Simulation summary

With r2SCAN meta-GGA, we obtain for Cd substituting for Zn (6-fold site) in ZrNiZn3 (space group P-1) (1 in 18) a lattice constant a of 4.012 Å, a lattice constant b of 6.020 Å, a lattice constant c of 6.427 Å, a mean distance from the doped site to its 6 nearest neighbours of 2.663 Å and a change in volume per atom of 1.651 %.
With r2SCAN+D3(BJ), we obtain for a substitutional Cl impurity at the Br site in demicheleite-(Br) (BiSBr) (1 in 8) a lattice constant a of 8.206 Å, a lattice constant b of 4.051 Å, a lattice constant c of 9.839 Å, a mean distance from the doped site to its 2 nearest neighbours of 2.896 Å and a change in volume per atom of -0.697 %.
Calculations on a substitutional O impurity at the F site (next to 1 As) in CuAsF5 (space group C2/c) (1 in 20) with r2SCAN+D3(BJ) (remark: not the ground state) yield a lattice constant a of 6.916 Å, a lattice constant b of 7.660 Å, a lattice constant c of 7.077 Å, a mean distance from the doped site to its nearest neighbour of 1.680 Å and a change in volume per atom of -0.804 %.
Calculations on W2V2S7Se (space group P3m1) with rVV10 yield a lattice constant a of 3.230 Å and a lattice constant c of 24.71 Å.
Calculations on a substitutional Al impurity at the Ga site (next to 2 As and 2 Sb) in ordered GaAs0.25Sb0.75 (space group P-4m2) (1 in 16) with r2SCAN meta-GGA yield a lattice constant a of 4.263 Å, a lattice constant c of 12.01 Å, a mean distance from the doped site to its 4 nearest neighbours of 2.583 Å and a change in volume per atom of 0.077 %.
With r2SCAN meta-GGA, we obtain for NbW2AlN4 (space group Pm) a lattice constant a of 5.376 Å, a lattice constant b of 3.126 Å and a lattice constant c of 5.786 Å.
With DFT (PBEsol), we obtain for a substitutional O impurity at the C site in Si5C (space group P-6m2) (16.7% O) a lattice constant a of 3.575 Å, a lattice constant c of 17.88 Å, a mean distance from the doped site to its 4 nearest neighbours of 2.143 Å and a change in volume per atom of -0.868 %.
Calculations on a substitutional Pt impurity at the Au site (next to 2 Br) in Au4FBr3 (space group Cmm2) (1 in 16) with r2SCAN+D3(BJ) yield a lattice constant a of 5.799 Å, a lattice constant b of 5.894 Å, a lattice constant c of 11.31 Å, a mean distance from the doped site to its 2 nearest neighbours of 2.433 Å and a change in volume per atom of -1.401 %.
Calculations on Sc3GeTe2 (space group Fddd) with r2SCAN meta-GGA yield a lattice constant a of 8.200 Å, a lattice constant b of 11.56 Å, a lattice constant c of 24.38 Å, a density of 5.321 g/cm³, a mean distance to the nearest neighbour of 2.779 Å and a shortest distance between two atoms of 2.707 Å.
With r2SCAN meta-GGA, we obtain for a substitutional Cu impurity at the Fe site (next to 8 Fe) in Fe3Ge (space group Fm-3m) (1 in 24) a lattice constant a of 5.761 Å, a mean distance from the doped site to its 8 nearest neighbours of 2.457 Å and a change in volume per atom of 0.429 %.
With DFT (PBEsol), we obtain for BaAgBi (space group P6_3/mmc) a lattice constant a of 4.921 Å, a lattice constant c of 9.122 Å, a density of 7.883 g/cm³, a mean distance to the nearest neighbour of 3.109 Å and a shortest distance between two atoms of 2.841 Å. In the lab, BaAgBi (P63/mmc) shows a = 4.942, c = 9.125 Å (293 K, diffraction).
With DFT (PBEsol), we obtain for η-carbide-type Ti4Cu2O a lattice constant a of 11.30 Å. Experimentally, it has a = 11.435 Å (diffraction).
With r2SCAN meta-GGA, we obtain for Ag substituting for Ni in SrCuNiP2 (space group I-4m2) (1 in 5) a lattice constant a of 4.092 Å, a lattice constant c of 9.719 Å, a mean distance from the doped site to its 4 nearest neighbours of 2.559 Å and a change in volume per atom of 2.837 %.
Calculations on ZnHgGeTe4 (space group C2) with DFT (PBEsol) yield a lattice constant a of 8.400 Å, a lattice constant b of 12.07 Å, a lattice constant c of 5.932 Å, a density of 6.624 g/cm³, a mean distance to the nearest neighbour of 2.653 Å and a mean distance from Hg to its 4 nearest neighbours of 2.802 Å.
With HSE06 hybrid DFT, we obtain for InAl2P2Sb (space group I-4m2) a lattice constant a of 4.123 Å, a lattice constant c of 17.58 Å, a density of 3.917 g/cm³, a mean distance to the nearest neighbour of 2.476 Å and a shortest distance between two atoms of 2.420 Å.
Calculations on Zn3S2Te (space group R3m) with r2SCAN meta-GGA yield a lattice constant a of 3.984 Å and a lattice constant c of 29.39 Å.
With HSE06 hybrid DFT, we obtain for Ca3InN3 (space group P6_3/m) a lattice constant a of 7.417 Å, a lattice constant c of 5.049 Å, a density of 3.826 g/cm³, a mean distance to the nearest neighbour of 2.229 Å and a shortest distance between two atoms of 2.094 Å.
Calculations on a substitutional Au impurity at the Cu site in YNi3Cu2 (space group P6/mmm) (1 in 12) with r2SCAN meta-GGA yield a lattice constant a of 4.926 Å, a lattice constant c of 3.954 Å, a mean distance from the doped site to its 6 nearest neighbours of 2.516 Å and a change in volume per atom of 1.510 %.
With r2SCAN meta-GGA, we obtain for a substitutional Fe impurity at the Ni site in PtPd4Ni4 (space group I4/mmm) (1 in 12) a lattice constant a of 8.086 Å, a lattice constant c of 3.662 Å, a mean distance from the doped site to its 12 nearest neighbours of 2.643 Å and a change in volume per atom of 0.431 %.
Calculations on Os substituting for Fe in Nb5Fe (space group P4/mmm) (1 in 4) with DFT (PBEsol) yield a lattice constant a of 3.203 Å, a lattice constant c of 9.632 Å, a mean distance from the doped site to its 8 nearest neighbours of 2.726 Å and a change in volume per atom of 0.983 %.
Calculations on ScHf3N4 (space group Pm-3m) with r2SCAN meta-GGA yield a lattice constant a of 4.505 Å, a density of 11.56 g/cm³, a mean distance to the nearest neighbour of 2.253 Å and a mean distance from Hf to its 6 nearest neighbours of 2.253 Å.
Calculations on Cr substituting for V (site 3 of 3) in Ba2V3O9 (space group P21) (1 in 6) with r2SCAN meta-GGA yield a lattice constant a of 8.501 Å, a lattice constant b of 5.807 Å, a lattice constant c of 9.387 Å, a mean distance from the doped site to its nearest neighbour of 1.907 Å and a change in volume per atom of 0.434 %.
Calculations on Ca2Ni3CuSi2 (space group P3m1) with r2SCAN meta-GGA yield a lattice constant a of 3.981 Å, a lattice constant c of 9.896 Å, a density of 4.596 g/cm³, a mean distance to the nearest neighbour of 2.450 Å and a shortest distance between two atoms of 2.307 Å.
Calculations on a substitutional Ge impurity at the Ga site (next to 1 Ga and 3 Se) in ordered In0.25Ga0.75Se0.5S0.5 (space group P-3m1) (1 in 18) with r2SCAN+D3(BJ) yield a lattice constant a of 3.736 Å, a lattice constant c of 32.11 Å, a mean distance from the doped site to its 4 nearest neighbours of 2.531 Å and a change in volume per atom of 0.413 %.